Simulation summary

According to PBEsol, LiCuO2 (C2/m) has a mean atomic volume of 9.3 Å³/atom.

According to r2SCAN, SrZn2Sb2 (P-3m1) has a mean atomic volume of 27.2 Å³/atom. When it is measured, the volume is 27.06 Å³/atom (diffraction).

According to GFN1-xTB (tight binding), rock-salt PbSe (ε_[001] = +2.4%, uniaxial) has a mean atomic volume of 26.6 Å³/atom. Experimentally, unstrained PbSe (Fm-3m) has a volume of 28.71 Å³/atom (diffraction).

At the PBEsol level, zinc-blende AlP (F-43m) (+1% biaxial strain in the (001) plane) shows a mean atomic volume of 20.7 Å³/atom.

According to PBE, NbMoN (P3m1) has a mean atomic volume of 13.1 Å³/atom.

At the r2SCAN level, Cs2SnBr5Cl (I4mm) shows a mean atomic volume of 36.0 Å³/atom.

According to optB88-vdW, CaF2-type CoSi2 (ε_[001] = -3%, uniaxial) has a mean atomic volume of 12.8 Å³/atom. In experiments on unstrained CoSi2 (Fm-3m), the volume is 12.87 Å³/atom (diffraction).

At the r2SCAN level, YSi2 (P6/mmm) shows a mean atomic volume of 19.1 Å³/atom. When it is measured, the volume is 17.53 Å³/atom (diffraction).

At the LDA level, TaNbC (P3m1) (1:1 superlattice) shows a mean atomic volume of 13.5 Å³/atom.

According to r2SCAN, TiN has a mean atomic volume of 9.5 Å³/atom. In experiments on TiN (Fm-3m), the volume is 9.49 Å³/atom (diffraction).

According to EAM (force field), Ti2Mo (P-3m1) has a mean atomic volume of 17.2 Å³/atom.

According to PET-OMAD-S (machine-learned potential), LuAu2 (I4/mmm) has a mean atomic volume of 19.4 Å³/atom.